Computed values

[PET-OMat-S (machine-learned potential)] ZrTi3Si8 in Amm2, neutral Ti vacancy (site 2 of 2), 36-atom cell, from the pure elements: E_form = 3.17 eV
[r2SCAN meta-GGA] Ca2N, film, in (11-20) orientation,, slab thickness of about 9 Å: work function φ = 2.25 eV
[HSE06@PBE] ordered BiSbSe1.5Te1.5 in Cm, 2D sheet, 1-layer-thick film (remark: doubtful): E_vac − E_VBM = 5.86 eV
[DFT-LDA] CdPbSeTe in R3m: Voigt–Reuss–Hill shear modulus = 23.54 GPa, Young's modulus E in the Hill approximation = 62.54 GPa, elastic stiffness c11 = 91.14 GPa, elastic stiffness c12 = 44.02 GPa, elastic stiffness c13 = 48.74 GPa, elastic stiffness c33 = 81.74 GPa
[DFT (PBE)] PtSiV in F-43m, (110) face, film 10.3 angstroms in thickness (remark: doubtful): density of states within about 0.2 eV of the Fermi energy = 0.767 states/eV per atom, spin polarization near E_F = 4.42 %, largest local magnetic moment (spin contribution) = 1.817 Bohr magnetons
[PBE+D3(BJ)] TaMoS3Se in P3m1, As substituting for S (site 2 of 3), 8.33% As (remark: doubtful): density of states within about 0.4 eV of the Fermi energy = 0.466 states/eV per atom
[DFT (PBE)] PbS2Ta in P6_3/mmc, (11-20) face, film 6.8 angstroms in thickness (remark: doubtful): density of states within about 0.2 eV of the Fermi energy = 0.318 states/eV per atom
[DFT-LDA] MoPBr in R3m, sheet, 2 layers (remark: doubtful): work function φ = 3.85 eV
[DFT (PBE)] In2N5ScY2 in Immm: density = 6.476 g/cm³, average nearest-neighbour interatomic distance = 2.333 angstrom, a = 3.374 angstrom, length of lattice vector b = 4.781 angstrom, unit-cell parameter c = 16.61 angstrom, average bond length from Sc to its 6 closest atoms = 2.323 angstrom
[PET-OMat-S (machine-learned potential)] ScGaN2 in R-3m, (10-10) surface, 5.4 Å film (remark: doubtful: the cells may differ in a second way, such as a distortion that only some of them made, so their differences needn't come from the stated change): surface energy σ = 1.25 J/m^2
[r2SCAN meta-GGA] Heusler TiCo2Mn in Fm-3m, (110) surface, 6.2 Å film (remark: doubtful): density of states within about 0.2 eV of the Fermi energy = 0.647 states/eV per atom, spin polarization near E_F = -37.37 %, largest local magnetic moment (spin contribution) = 3.779 Bohr magnetons
[HSEsol] ordered Mg0.5Zn0.5O in R3m, (11-20) face, film 8.2 angstroms in thickness: calculated lowest direct bandgap = 3.553 eV [experiment: Mg0.5Zn0.5O (alloy, P63mc): band gap 4.5 eV (film)]
[r2SCAN meta-GGA] ordered LiTa0.5Nb0.5O3 in R3: calculated widest gap in the density of states around E_F = 4.596 eV, calculated energy gap between occupied and unoccupied states = 4.596 eV
[r2SCAN meta-GGA] PtPdSi in I-4m2, neutral Pd vacancy, 24-atom cell: mean outward relaxation of the nearest neighbours around the defect = -0.101 angstrom, largest atomic shift in the host crystal = 0.102 angstrom
[r2SCAN meta-GGA] CNZr2 in Pmmm, B_N defect, +3% (100) biaxial strain ({110} of the parent cubic lattice), 1 out of 8 replaced: density of states within about 0.4 eV of the Fermi energy = 0.206 states/eV per atom
[PET-OMat-S (machine-learned potential)] Hf3P2 in Pnma, (010) face, film 3.6 angstroms in thickness: surface energy σ = 1.82 J/m^2
[DFT (PBE)] Ru2CoNi in Pmmm, (110) surface, 6.3 Å film (remark: doubtful): net magnetization = 0.29 μ_B/atom
[r2SCAN meta-GGA] Sc3InN4 in C2/m, Al substituting for In, 1 in 6: calculated widest gap in the density of states around E_F = 1.133 eV, calculated energy gap between occupied and unoccupied states = 1.133 eV
[DFT (PBE)] Ir3Pt in Pmmn, (010) face, film 7.7 angstroms in thickness: density of states within about 0.2 eV of the Fermi energy = 1.355 states/eV per atom
[r²SCAN+D3(BJ)] GaAlSbAs in R3m, (11-20) surface, 8.3 Å film: electron affinity χ = 4.02 eV
[MACE-MPA-0 (machine-learned potential)] C15 Laves phase BaPd2 in Fd-3m, neutral Ba vacancy, 24-atom cell, Ba-rich: E_form = 1.50 eV
[DFT (PBE)] Fe2AlB2 in Cmmm, neutral Al-on-Fe antisite, 25-atom cell, from the pure elements: E_form = 2.13 eV
[HSE06@PBE] trirutile MgO6Ta2: calculated widest gap in the density of states around E_F = 4.665 eV, calculated energy gap between occupied and unoccupied states = 4.665 eV [experiment: optical gap 4.28 eV (at an unstated temperature, from the absorption edge in transmission, on a single crystal)]
[PET-OMat-S (machine-learned potential)] Co3H4Ni in Pm-3m: compression modulus = 206 GPa
[rVV10] NiPS3 in C2/m, V_S^× defect (site 1 of 2), 30-atom host supercell: net magnetic moment of the simulation cell (spin only) = 0.001 Bohr magnetons, largest local magnetic moment (spin contribution) = 1.167 Bohr magnetons
[DFT (PBEsol)] Hf2IrPtSi2 in Pmc2_1, Au_Pt defect, 1 out of 4: density of states within about 0.4 eV of the Fermi energy = 0.424 states/eV per atom
[DFT (PBE)] Al3Cu2Ni in P2/m, Cu_Ni^× defect, 24-atom host supercell: mean outward relaxation of the nearest neighbours around the defect = 0.037 angstrom, largest atomic shift in the host crystal = 0.049 angstrom
[RPBE] AlInO3 in R32: calculated widest gap in the density of states around E_F = 2.280 eV, calculated energy gap between occupied and unoccupied states = 2.280 eV
[DFT (PBE)] GaN3Sc2 in Immm, (010) face, film 8.9 angstroms in thickness: calculated lowest direct bandgap = 1.019 eV
[DFT (PBE)] BaMoAsPO8 in Cm: net magnetization = 0.17 μ_B/atom
[DFT (PBEsol)] O3Sc2 in R-3: a = 5.371 angstrom, unit-cell parameter c = 14.65 angstrom, density = 3.753 g/cm³, average nearest-neighbour interatomic distance = 2.055 angstrom, average bond length from Sc to its 6 closest atoms = 2.125 angstrom [experiment: O3Sc2 (cubic, Ia-3): density 3.864 g/cm³ (298 K)]
[CHGNet 0.3.0 (machine-learned potential)] NdRh2Si2 in I4/mmm, (100) face, film 6.0 angstroms in thickness: surface energy σ = 1.01 J/m^2